Computed values

Task: estimate the DFT-PBEsol result for NbAu3 (P4/mmm) (remark: without LO-TO splitting).
Answer: maximum zone-center phonon frequency (no LO-TO splitting) 205 cm⁻¹

Q: What does DFT-PBEsol give for AlGa₆La (P4/mmm) (remark: without LO-TO splitting)?
A: The maximum zone-center phonon frequency (no LO-TO splitting) is 291 cm⁻¹.

Experiment gives AgCl (Fm-3m) a highest zone-centre phonon of 105 cm⁻¹ (290 K, far-infrared reflection).
Task: estimate the PET-OMat-S (machine-learned potential) result for silver monochloride (P6₃mc) (remark: without LO-TO splitting).
Answer: maximum zone-center phonon frequency (no LO-TO splitting) 190 cm⁻¹

Q: What does DFT-PBEsol give for CsKS (P6₃/mmc) (remark: without LO-TO splitting)?
A: The maximum zone-center phonon frequency (no LO-TO splitting) is 163 cm⁻¹.

When unstrained LaTaO4 (P21/c) is measured, the highest zone-centre phonon is 832 cm⁻¹ (polycrystal, 97.5% dense, infrared reflectivity fit).
Task: estimate the DFT-HSE06 result for LaTaO4 (Cmc21) (+3% biaxial strain in the (100) plane, other dimensions held) (remark: without LO-TO splitting).
Answer: maximum zone-center phonon frequency (no LO-TO splitting) 836 cm⁻¹

Task: estimate the DFT-PBEsol result for AlScN₂ (Pmc2₁) (remark: without LO-TO splitting).
Answer: maximum zone-center phonon frequency (no LO-TO splitting) 745 cm⁻¹

Q: What does PET-OMAD-S (machine-learned potential) give for dimanganese phosphide (I4/mcm) (+1.2% shear strain between [001] and [110]) (remark: without LO-TO splitting)?
A: The maximum zone-center phonon frequency (no LO-TO splitting) is 549 cm⁻¹.

Q: What does DFT-PBEsol give for Fe₅W₃ (P4/mmm) (at 3 GPa) (remark: without LO-TO splitting)?
A: The maximum zone-center phonon frequency (no LO-TO splitting) is 280 cm⁻¹.

Q: What does DFT-PBEsol give for Cu₃Ir₄ (R3) (remark: without LO-TO splitting)?
A: The maximum zone-center phonon frequency (no LO-TO splitting) is 225 cm⁻¹.

Task: estimate the DFT-PBEsol result for Pb₂RbCsSTe₂ (Cm) (+5.4% shear strain between [001] and [010]) (remark: without LO-TO splitting).
Answer: maximum zone-center phonon frequency (no LO-TO splitting) 234 cm⁻¹

Q: What does DFT-PBEsol give for Ni₄CdSc (F-43m) (+1% uniaxial strain along [001]) (remark: without LO-TO splitting)?
A: The maximum zone-center phonon frequency (no LO-TO splitting) is 352 cm⁻¹.

Task: estimate the DFT-PBEsol result for Ru₂TaZr (P4/mmm) (remark: without LO-TO splitting).
Answer: maximum zone-center phonon frequency (no LO-TO splitting) 210 cm⁻¹

Q: What does DFT-PBEsol give for BiCaAsO₆ (P312) (+0.5% biaxial strain in the (11-20) plane) (remark: without LO-TO splitting)?
A: The maximum zone-center phonon frequency (no LO-TO splitting) is 636 cm⁻¹.

Task: estimate the PET-OMat-S (machine-learned potential) result for Cu₂ScInO₂Te₂ (P4mm) (remark: without LO-TO splitting).
Answer: maximum zone-center phonon frequency (no LO-TO splitting) 479 cm⁻¹

Task: estimate the DFT-PBEsol result for Hg₅S₂Se₂Te (R3m) (remark: without LO-TO splitting).
Answer: maximum zone-center phonon frequency (no LO-TO splitting) 256 cm⁻¹

Task: estimate the DFT-PBEsol result for SrNiAuCd (R3m) (+4.5% biaxial strain in the (11-20) plane) (remark: without LO-TO splitting).
Answer: maximum zone-center phonon frequency (no LO-TO splitting) 205 cm⁻¹

Q: What does DFT-HSE06 give for PbSi4C (Imm2) (-3.6% uniaxial strain along [010], other dimensions held) (remark: without LO-TO splitting)?
A: The maximum zone-center phonon frequency (no LO-TO splitting) is 670 cm⁻¹.

Task: estimate the MACE-MPA-0 (machine-learned potential) result for Al₃Zr₂Ge (Pmm2) (remark: without LO-TO splitting).
Answer: maximum zone-center phonon frequency (no LO-TO splitting) 472 cm⁻¹

Q: What does DFT-PBEsol give for Mg₂NaRbSb₂ (P4mm) (on the lattice of RbNaMg2As2) (remark: without LO-TO splitting)?
A: The maximum zone-center phonon frequency (no LO-TO splitting) is 303 cm⁻¹.

Q: What does HISS give for LaCu2GeSi (I4mm) (remark: without LO-TO splitting)?
A: The maximum zone-center phonon frequency (no LO-TO splitting) is 327 cm⁻¹.

Task: estimate the DFT-HSE06 result for CuAsS (P-3m1) (remark: without LO-TO splitting).
Answer: maximum zone-center phonon frequency (no LO-TO splitting) 451 cm⁻¹

Q: What does DFT-HSE06 give for TaBiSrBaO₆ (Cm) (remark: without LO-TO splitting)?
A: The maximum zone-center phonon frequency (no LO-TO splitting) is 781 cm⁻¹.

Task: estimate the PET-MAD-S 1.6+D3(BJ) (machine-learned potential) result for Cd3Hg2Te5 (R3m) (remark: without LO-TO splitting).
Answer: maximum zone-center phonon frequency (no LO-TO splitting) 158 cm⁻¹

Experimentally, unstrained WP2 (C2/m) has a highest zone-centre phonon of 508 cm⁻¹ (single crystal, Raman scattering).
Task: estimate the DFT-r2SCAN result for tungsten diphosphide (C2/m) (+1.5% biaxial strain in the (100) plane) (remark: without LO-TO splitting).
Answer: maximum zone-center phonon frequency (no LO-TO splitting) 478 cm⁻¹

Q: What does DFT-PBEsol give for Cu4S3O (I-42m) (at 7.5 GPa) (remark: without LO-TO splitting)?
A: The maximum zone-center phonon frequency (no LO-TO splitting) is 454 cm⁻¹.

Task: estimate the DFT-r2SCAN result for VAuBeO₄ (I-4) (on the lattice of BeAgVO4) (remark: without LO-TO splitting).
Answer: maximum zone-center phonon frequency (no LO-TO splitting) 880 cm⁻¹

Q: What does DFT-r2SCAN give for Hg₅S₄Se (R3m) (remark: without LO-TO splitting)?
A: The maximum zone-center phonon frequency (no LO-TO splitting) is 278 cm⁻¹.

Q: What does DFT-r2SCAN give for HfPb2GeO8 (Cmm2) (remark: without LO-TO splitting)?
A: The maximum zone-center phonon frequency (no LO-TO splitting) is 754 cm⁻¹.

Q: What does DFT-PBEsol give for ZnLi₂GeSe₄ (I-42m) (remark: without LO-TO splitting)?
A: The maximum zone-center phonon frequency (no LO-TO splitting) is 375 cm⁻¹.

Task: estimate the PET-OMAD-S (machine-learned potential) result for scandium orthoniobate (I4₁/amd) (remark: without LO-TO splitting).
Answer: maximum zone-center phonon frequency (no LO-TO splitting) 909 cm⁻¹

Q: What does MACE-MPA-0 (machine-learned potential) give for AlGaMgO₄ (Imma) (on the lattice of MgInAlO4) (remark: without LO-TO splitting)?
A: The maximum zone-center phonon frequency (no LO-TO splitting) is 604 cm⁻¹.

Q: What does DFT-PBEsol give for Cr₃Ta₄ (P6/mmm) (+2.4% uniaxial strain along [0001]) (remark: without LO-TO splitting)?
A: The maximum zone-center phonon frequency (no LO-TO splitting) is 308 cm⁻¹.